{"compound": "Zr₂TiZn₃", "system": "film with its surfaces parallel to the (101) planes, roughly 12 Å in thickness, a {310} face of the cubic parent, outermost zinc substituted with magnesium", "method": "DFT-r2SCAN", "remark": "doubtful: the cells may be in different spin or electronic states, so their differences needn't come from the stated change", "E_vac − E_F [eV]": 3.34}
{"compound": "ZrTiB", "space_group": "Cm, monoclinic", "method": "mBEEF", "average DOS within approximately ±0.4 eV of the Fermi level [states/eV per atom]": 0.759, "mixing enthalpy with respect to C2/m Zr₂B and C2/m Ti₂B [meV/atom]": 53.38}
{"compound": "VNi₃", "space_group": "Pmmn, orthorhombic", "measured": "VNi3 (I4/mmm): volume 11.14 Å³/atom (diffraction)", "method": "PET-OMat-S (machine-learned potential)", "V/N [Å³/atom]": 11.2}
{"compound": "21R-silicon carbide", "system": "silicon-site tin (site 1 of 7), with 3.57% tin", "measured": "undoped SiC (21R, R3m): band gap 2.86 eV (4.2 K, indirect, exciton gap (exciton binding energy not added))", "method": "RS-DDH", "computed max. energy gap near E_F [eV]": 2.712, "computed energy gap between occupied and unoccupied states [eV]": 2.712}
{"compound": "Mg₂Ge₂PSb₂As", "space_group": "C2, monoclinic", "method": "DFT-PBEsol", "compression modulus [GPa]": 50}
{"compound": "MgPt₅P", "space_group": "P4/mmm, tetragonal", "system": "phosphorus-site selenium, substituted fraction x = 1/4", "method": "DFT-r2SCAN", "ΔE_sub [eV]": 2.08}
{"compound": "Ba₂Sn₂S₅O", "space_group": "I4/mmm, tetragonal", "method": "DFT-HSE06", "remark": "doubtful", "average DOS within approximately ±0.4 eV of the Fermi level [states/eV per atom]": 0.285}
{"compound": "Sr₂Au₂Al", "space_group": "Fdd2, orthorhombic", "method": "DFT-PBEsol", "average DOS within approximately ±0.4 eV of the Fermi level [states/eV per atom]": 0.585}